Computed values

Bi3SbTe6 (space group Cm) | LDA (remark: doubtful: the gap is so narrow that the bands may be crossed or inverted) | computed minimum direct band gap 0.145 eV
In6P3Sb2As(010) surface (space group No. 8), 6.5 Å film | GGA-PBEsol | computed minimum direct band gap 0.727 eV
AlB2N3(100) surface (space group No. 44), 4.1 Å film | HSEsol | computed minimum direct band gap 2.521 eV
rosiaite-type SrSb2O6(11-20) surface, 8.0 Å film | HSE | computed minimum direct band gap 3.459 eV
Ga4AlPAs4(100) surface (space group No. 119), 8.0 Å film | HSE | computed minimum direct band gap 2.122 eV
InGaPAs (space group No. 160) | LDA (remark: doubtful: the gap is so narrow that the bands may be crossed or inverted) | computed minimum direct band gap 0.018 eV
HfO2 (space group P42/nmc), (100) surface, 8.9 Å film | vdW-DF-cx | computed minimum direct band gap 3.384 eV [measured: bulk HfO2 (phase not stated): smallest direct gap = 5.9 eV]
MgO2(11-20) surface (space group No. 166), 6.3 Å film | HSE06@PBE | computed minimum direct band gap 4.448 eV [measured: MgO2 (Pa-3): optical gap = 4.41 eV (nanostructure, UV-Vis absorption)]